First-principles data

We ran r2SCAN on Au1 F8 Pb1 in P1 and found that its atomic volume is 13.9 A^3/atom. When Cl3 Cr1 Tl1 in Cmcm is calculated with PBE, the atomic volume is 27.7 A^3/atom. When Na1 Nb1 O2 in P6₃/mmc is calculated with r2SCAN, the atomic volume is 10.9 A^3/atom. As measured, Na1 Nb1 O2 (P63/mmc) has a volume of 11.01 Å³/atom (diffraction). We ran PBE on Ni3 Rb2 S4 in Fmmm and found that its atomic volume is 23.4 A^3/atom. When As1 Bi1 O4 in P2₁/m is calculated with PBE, the atomic volume is 15.8 A^3/atom. In the lab, As1 Bi1 O4 (P21/c) shows a volume of 13.35 Å³/atom (diffraction). We ran r2SCAN+U on F5 Mn1 Pd1 in C2/c and found that its atomic volume is 13.2 A^3/atom. When NaVP2S6 in P2/c is calculated with r2SCAN, the atomic volume is 24.1 A^3/atom. When As2 Hg1 K4 in R3̄m is calculated with r2SCAN+rVV10, the atomic volume is 37.2 A^3/atom. Experimentally, it has a volume of 37.93 Å³/atom (diffraction). When C2 O4 Rb2 in Pbam is calculated with PBEsol, the atomic volume is 15.9 A^3/atom. Experimentally, it has a volume of 16.09 Å³/atom (diffraction). When Mn3 Pt4 Ti1 in Pm3̄m is calculated with r2SCAN, the atomic volume is 14.9 A^3/atom. We ran r2SCAN on PdZn2 in Pnma and found that its atomic volume is 14.0 A^3/atom. When Cs2Hg6S7 in P42nm is calculated with HSEsol, the atomic volume is 26.9 A^3/atom. In experiments on it, the volume is 27.62 Å³/atom (215 K, diffraction). When C1 N1 Rb1 S1 in R3m is calculated with r2SCAN, the atomic volume is 24.6 A^3/atom. We ran PBE on Bi1 I1 La4 O4 in Cmmm and found that its atomic volume is 23.4 A^3/atom. We ran r2SCAN on Li5Mn3Sb4 in I-42m and found that its atomic volume is 22.6 A^3/atom. We ran r2SCAN on O4 Rh1 V1 in Cmmm and found that its atomic volume is 10.0 A^3/atom. We ran r2SCAN on Mg1 O2 V1 in R3̄m and found that its atomic volume is 9.5 A^3/atom. When CsYCdSe3 in Cmcm is calculated with r2SCAN+rVV10, the atomic volume is 31.1 A^3/atom. Experimentally, it has a volume of 30.91 Å³/atom (153 K, diffraction). We ran r2SCAN+rVV10 on Sb2 Sr1 in P2₁/m and found that its atomic volume is 31.8 A^3/atom. When As1 Na1 O5 Sn1 in C2/c is calculated with PBE, the atomic volume is 13.3 A^3/atom. We ran r2SCAN+U+rVV10 on ZrVCl6 in P-31c and found that its atomic volume is 24.6 A^3/atom. When Cd1 Ti1 in P4/nmm is calculated with r2SCAN, the atomic volume is 18.7 A^3/atom. In the lab, it shows a volume of 18.88 Å³/atom (diffraction). When Mn2 Nb1 O6 Sc1 in R3 is calculated with r2SCAN, the atomic volume is 11.5 A^3/atom. We ran r2SCAN+rVV10 on Cu1 Hg1 I6 In1 in C2 and found that its atomic volume is 44.9 A^3/atom.